Calculated properties

DFT-PBEsol run on monoclinic Ca2Pt2In (C2/c) finished: volume = 22.1 A^3/atom
MACE-MPA-0 (machine-learned potential) run on triclinic CuNi3V4O14 (P1) finished: volume = 13.7 A^3/atom
DFT (r2SCAN) run on triclinic La4Te2SeS5 (P1) finished: volume = 26.1 A^3/atom
rVV10 run on ZrSn2SSe5 (Cm) finished: volume = 26.5 A^3/atom
SevenNet-0 (machine-learned potential) run on orthorhombic Y3Cu4Si4 (Immm) finished: volume = 16.9 A^3/atom
DFT (r2SCAN) run on monoclinic LaWN2 (C2/m) finished: volume = 14.4 A^3/atom
PET-MAD-S 1.6+D3(BJ) (machine-learned potential) run on monoclinic KHgSe (C2/m) finished: volume = 30.2 A^3/atom
DFT-PBEsol run on IrCo2Ni (P-6m2) finished: volume = 11.7 A^3/atom
MACE-MPA-0 (machine-learned potential) run on rhombohedral TaRuCuPt3 (R3m) finished: volume = 15.4 A^3/atom
DFT (r2SCAN) run on Ta3W2Mo (P3m1) finished: volume = 16.7 A^3/atom
DFT (r2SCAN) run on tetragonal Mg4Ag5Bi (P4/mmm) finished: volume = 19.4 A^3/atom
DFT-PBEsol run on trigonal InGa3P3Sb (P3m1) finished: volume = 23.4 A^3/atom
DFT-PBEsol run on TaNb2W4Cr (C2/m) finished: volume = 15.8 A^3/atom
DFT (r2SCAN) run on monoclinic Ga2Al3BSb6 (Cm) finished: volume = 27.3 A^3/atom
rVV10 run on monoclinic HfTiS2Se2 (C2/m) finished: volume = 22.7 A^3/atom
hybrid DFT (HSE06) run on CsLiSnCl6 (P312) finished: volume = 32.7 A^3/atom
DFT-PBEsol run on hexagonal Sc8S (P-62m) finished: volume = 21.7 A^3/atom
MACE-MPA-0 (machine-learned potential) run on orthorhombic Pd2Pt3Ni2 (Fmm2) finished: volume = 14.3 A^3/atom
DFT-PBEsol run on cubic Y2MnS4 (Fd-3m) finished: volume = 23.3 A^3/atom
MS-PBEl run on Cs4CuAgAs2 (C2/m) finished: volume = 38.2 A^3/atom
DFT-PBEsol run on monoclinic In8AlGaP6Sb4 (C2) finished: volume = 27.7 A^3/atom
BEEF-vdW run on Ba3Lu2O5Te (P4/mmm) finished: volume = 21.1 A^3/atom
hybrid DFT (HSE06) run on ullmannite-type IrSbS finished: volume = 18.3 A^3/atom [observed: IrSbS (Pca21): volume = 18.23 Å³/atom (diffraction)]
DFT-PBEsol run on YRhBi2 (C2/m) finished: volume = 24.0 A^3/atom